Computed values

| Formula | Symmetry | Case | experiment | Theory | Remark | Result |
|---|---|---|---|---|---|---|
| InGaAlSb₃ | P3m1, trigonal | - | - | PET-MAD-S 1.6 (machine-learned potential) | - | lowest zone-center optical phonon frequency (negative if imaginary) 25.30 1/cm |
| IrRhPt₆ | P-6m2, hexagonal | (0001) in-plane biaxial strain of -3.6% | - | GGA-PBEsol | - | volume 14.2 Å³/atom |
| IrPtGeSi | Pm, monoclinic | - | - | PW91 | - | computed bandgap energy 0.00 eV |
| Cu2ZnSnS4 | I-4 | - | volume = 20.02 Å³/atom (293 K, diffraction) | GGA-PBE | - | volume 20.5 Å³/atom |
| Y₄Pd₄InBi | P4/m, tetragonal | with the lattice vectors of Y₄Pd₄AlBi | - | GGA-PBE | - | computed bandgap energy 0.00 eV |
| Pb2RuTaO6 | Pmm2 | - | - | AM05 | - | formation energy per atom -1.68 eV/atom |
| K₂BiAsSnS₆ | P3, trigonal | (0001) in-plane biaxial strain of +3% | - | AM05 | - | computed bandgap energy 0.96 eV |
| In₇P₆As | Cm, monoclinic | - | - | PET-MAD-S 1.6 (machine-learned potential) | - | bulk modulus B_0 63 GPa |
| Cd₂Zn₄S₃Te₃ | Cm, monoclinic | (001) in-plane biaxial strain of +1% | - | r²SCAN | - | volume 26.0 Å³/atom |
| TaWAs₂ | Pmm2, orthorhombic | -1% [001] uniaxial strain | - | DFT-LDA | - | electronic density of states near the Fermi level (within about 0.2 eV) 0.391 states/eV per atom; Fermi velocity averaged over the Fermi surface 4.720 10⁵ m/s |
| Th₂PO₂I | P4mm, tetragonal | - | - | MACE-MPA-0 (machine-learned potential) | - | elastic stiffness constant C44 20.55 GPa; ν (Hill average) 0.117; longitudinal wave speed c_L in a polycrystal 3.090 km/s; transverse elastic wave velocity in the polycrystal 2.035 km/s; θ_D from elastic constants 237.1 K |
| CrTiCN | P4/mmm | - | - | GGA-PBEsol | without LO-TO splitting | highest optical phonon frequency at Γ 628 1/cm |